Within DFT-r2SCAN, Rb₂NaPbAs₂ (Ibam, no. 72) is found to have a V/N of 33.3 A^3/atom.
BeB₂N₂ (P6₃/mmc, no. 194) was studied in DFT-r2SCAN, where its V/N equals 7.1 A^3/atom.
Within DFT-r2SCAN, FeCr₃O₆ (R3, no. 146) is found to have a V/N of 9.8 A^3/atom.
Within DFT-r2SCAN, ScZrAl₂ (R3m, no. 160) is found to have a V/N of 19.3 A^3/atom.
Measurements on As2Se3 (P21/c) find a volume of 25.93 Å³/atom (diffraction). Within r²SCAN+rVV10, monoclinic As2Se3 (P21/c) is found to have a V/N of 26.1 A^3/atom.
Cs₂RbRhF₆ (Fm-3m, no. 225) was studied in DFT-r2SCAN, where its V/N equals 19.8 A^3/atom.
Within DFT-r2SCAN, TiTa₅Be₂B (Fmm2, no. 42) is found to have a V/N of 14.2 A^3/atom.
Within DFT-r2SCAN, LaRu₂Si₂ (I4/mmm, no. 139) is found to have a V/N of 17.9 A^3/atom.
Experiment gives IrSn (P63/mmc) a volume of 19.05 Å³/atom (diffraction). IrSn (C2/m) was studied in DFT-PBE, where its V/N equals 19.4 A^3/atom.
Within DFT-r2SCAN, Ca₃MgRh₆B₂ (R-3m, no. 166) is found to have a V/N of 16.0 A^3/atom.
Within DFT-r2SCAN, MoMnB2 (I41md) is found to have a V/N of 9.6 A^3/atom.
CaLaMgTaO₆ (Pc, no. 7) was studied in DFT-r2SCAN, where its V/N equals 12.3 A^3/atom.
Ra₂SiS₄ (Pnma, no. 62) was studied in r²SCANh, where its V/N equals 29.0 A^3/atom.
Within DFT-r2SCAN, In₄PbBi₅ (P3m1, no. 156) is found to have a V/N of 39.0 A^3/atom.
LiOsB (Pnma, no. 62) (non-spin-polarized) was studied in DFT-r2SCAN, where its V/N equals 11.0 A^3/atom.
Li₃Ni₄TiO₈ (C2/m, no. 12) was studied in DFT-r2SCAN, where its V/N equals 8.7 A^3/atom.